Computed values

AsTe2 [R-3m]
functional: optB86b-vdW
atomic volume: 27.8 Å³/atom

Lu4Te3S4 [C2/m]
functional: PET-OMat-S (machine-learned potential)
shear modulus (VRH average): 22.76 GPa
Hill-averaged Young's modulus: 59.92 GPa
Hill-averaged Poisson ratio: 0.316
polycrystalline P-wave velocity: 3.497 km/s
transverse elastic wave velocity in the polycrystal: 1.813 km/s
θD from the mean sound velocity: 202.9 K

NpN2 [Fm-3m]
functional: rMS-RPBEl
electronic density of states near the Fermi level (within about 0.2 eV): 1.215 states/eV per atom
average band velocity magnitude at EF: 1.111 10⁵ m/s
near-EF spin polarization: 99.55 %
largest single-site spin moment (m_max): 1.303 μB

Ca2LiAuIn4 [Amm2], at the lattice parameters of Sr2LiAuIn4
functional: DFT (r2SCAN)
electronic density of states near the Fermi level (within about 0.2 eV): 0.357 states/eV per atom

NbSeS [P-3m1], P-3m1 ordering, 12% unlike pairs
functional: LDA (VWN)
electronic density of states near the Fermi level (within about 0.4 eV): 0.535 states/eV per atom

ordered Sc0.2Al0.8N [Imm2]
functional: DFT (r2SCAN)
shear modulus (VRH average): 98.91 GPa
Hill-averaged Young's modulus: 253.8 GPa
Hill-averaged Poisson ratio: 0.283
polycrystalline P-wave velocity: 9.928 km/s
transverse elastic wave velocity in the polycrystal: 5.460 km/s

Ni3AgCu2Sn2 [R3m]
functional: hybrid DFT (HSE06)
electronic density of states near the Fermi level (within about 0.2 eV): 0.320 states/eV per atom

Mn4Co3Pd [P4/mmm]
functional: DFT (r2SCAN)
polycrystalline P-wave velocity: 6.017 km/s
transverse elastic wave velocity in the polycrystal: 3.356 km/s
θD from the mean sound velocity: 480.6 K

Mg4Se2STe [I-42m]
functional: DFT-PBEsol
calculated direct gap Eg,dir: 2.359 eV

Ru3CuAl2 [P3m1]
functional: MACE-MPA-0 (machine-learned potential)
shear modulus (VRH average): 83.32 GPa
Hill-averaged Young's modulus: 217.1 GPa
elastic constant C11: 316.4 GPa
elastic constant C12: 123.1 GPa
elastic constant C13: 109.5 GPa
elastic constant C33: 336.4 GPa

PbZn7O8 [P3m1], +3% biaxial strain in the (0001) plane
functional: DFT-PBEsol
atomic volume: 13.1 Å³/atom

K2GeF6 [P-3m1], +2.4% biaxial strain in the (0001) plane
functional: MACE-MPA-0 (machine-learned potential)
strain-induced change in total energy: 2.834 meV/atom
mean biaxial stress (tension positive): 1.199 GPa

Ga2AlAs2Bi [P3m1], on the lattice of Ga2AlAs2Sb
functional: DFT-PBEsol
shear modulus (VRH average): 26.70 GPa
Hill-averaged Young's modulus: 70.55 GPa
elastic constant C11: 100.4 GPa
elastic constant C12: 51.60 GPa
elastic constant C13: 39.58 GPa
elastic constant C33: 129.9 GPa

AgCd2AlSe4 [I-42m]
functional: DFT-PBEsol
hole effective mass mh* harmonically averaged over directions: 0.282 mₑ
shear modulus (VRH average): 16.72 GPa
Hill-averaged Young's modulus: 45.66 GPa
elastic constant C11: 71.54 GPa
elastic constant C12: 50.16 GPa

PbO2 [Pnma], biaxial ε∥ = +1.5%, (010) plane
functional: DFT-PBEsol
atomic volume: 13.7 Å³/atom
measured: unstrained PbO2 (P42/mnm): volume = 13.88 Å³/atom (diffraction)

HfTiS3Se [Cm]
functional: GW (G₀W₀@HSE06)
calculated bandgap: 1.21 eV

Ba5SrLa2In8 [I4/mmm], -1% biaxial strain in the (100) plane
functional: HSE03
atomic volume: 35.6 Å³/atom

C16H6N4O4 [P21], at 1.5 GPa
functional: PBE0
calculated bandgap: 2.54 eV

CoIrAl [F-43m], spins up-up-down
functional: rVV10
electronic density of states near the Fermi level (within about 0.4 eV): 1.033 states/eV per atom
near-EF spin polarization: -18.49 %
largest single-site spin moment (m_max): 1.729 μB
energy relative to the state initialized with parallel spins: 108.8 meV per Co atom

SrTaNiAs2 [I-4m2]
functional: DFT (r2SCAN)
min. optical phonon freq. at Γ (imag. as negative): 68.37 1/cm

Ga2B3N3P2 [I-4m2]
functional: TM
electronic density of states near the Fermi level (within about 0.2 eV): 0.245 states/eV per atom

KLaSn2O6 [P4/mmm], -1.2% [100] uniaxial strain
functional: SCAN
calculated bandgap: 2.27 eV

C23H6F10O2S2 [P-1], at 1 GPa
functional: r2SCAN+D3(BJ)
remark: doubtful: the cell isn't fully relaxed
electron effective mass: 5.72 mₑ

CsCl-type CuZr, +1.5% [111] uniaxial strain
functional: DFT-PBEsol
electronic density of states near the Fermi level (within about 0.2 eV): 1.355 states/eV per atom
average band velocity magnitude at EF: 3.039 10⁵ m/s
strain-induced change in total energy: 1.293 meV/atom
uniaxial stress (+ tensile, − compressive): 1.732 GPa